Computed values

| formula | space group | case | experiment | functional | remark | result |
|---|---|---|---|---|---|---|
| Mg3Sb2P4 | P-43m | - | - | MACE-MPA-0 (machine-learned potential) | without LO-TO splitting | top zone-centre optical mode 253 1/cm |
| Hf2Zr5N7 | C2/m | - | - | PET-OMat-S (machine-learned potential) | without LO-TO splitting | top zone-centre optical mode 504 1/cm |
| Fe4CoNi2 | R-3m | - | - | AM05 | - | N(E) within ~0.2 eV of EF 1.239 states/eV per atom; spin polarization ratio near the Fermi energy -74.87 %; highest spin moment of any atom 2.749 μ_B |
| beta-TaNO | P21/c | -0.75% uniaxial strain along [100] | unstrained TaNO (P21/c): volume = 10.66 Å³/atom (diffraction) | PET-MAD-S 1.6 (machine-learned potential) | - | volume per atom 10.7 Å^3/atom |
| ordered HgS0.5Se0.5 | P3m1 | (0001) biaxial strain, ε = +1% | - | Stillinger-Weber (force field) | - | volume per atom 26.9 Å^3/atom |
| CaZnO2 | R-3m | - | - | r²SCAN | - | volume per atom 11.6 Å^3/atom |
| TaMoN2 | P-3m1 | - | - | GGA-PBEsol | - | N(E) within ~0.2 eV of EF 0.404 states/eV per atom; average Fermi velocity 6.092 10⁵ m/s |
| Ta5N6 | P6_3/mcm | under uniaxial strain of +1% in the [11-20] direction, other dimensions fixed | - | GGA-PBE | doubtful | N(E) within ~0.4 eV of EF 0.282 states/eV per atom |